Computed values

DFT-PBE predicts that NiCu3Al6 (P3m1, #156) has an average volume per atom of 15 Å³/atom.

DFT-r2SCAN gives KYHf2O6 (Amm2, #38) an average volume per atom of 14 Å³/atom.

DFT-PBE gives alpha-Zr (P6_3/mmc, #194) (remark: doubtful) an average volume per atom of 23 Å³/atom. Experiment gives Zr (P63/mmc) a volume of 23.28 Å³/atom (diffraction).

DFT (LDA) gives MgHgS2 (R3m) an average volume per atom of 23 Å³/atom.

PBE+D3(BJ) gives TaMoS3Se (P3m1, #156) (under biaxial strain of +2% in the (0001) plane) an average volume per atom of 19 Å³/atom.

MACE-MPA-0+D3(BJ) (machine-learned potential) predicts that LaLuTa2O8 (C2) has an average volume per atom of 13 Å³/atom.

PET-OMat-S+D3(BJ) (machine-learned potential) predicts that Ti2N2ClBr (Pmm2, #25) has an average volume per atom of 17 Å³/atom.

DFT-PBEsol gives CoAgCu (P3m1, #156) an average volume per atom of 13 Å³/atom.

PET-OMAD-S (machine-learned potential) gives PbMgCdSn2S5 (I4mm, #107) an average volume per atom of 22 Å³/atom.

GFN1-xTB (tight binding) gives CSi5 (P-6m2) (+0.5% biaxial strain in the (0001) plane) an average volume per atom of 18 Å³/atom.

DFT-PBEsol gives ZrTiO4 (P-4m2, #115) (pressure: 10 GPa) an average volume per atom of 10 Å³/atom.

DFT-PBE predicts that theta-Al2O3 has an average volume per atom of 10 Å³/atom. Experimentally, it has a volume of 9.37 Å³/atom (diffraction).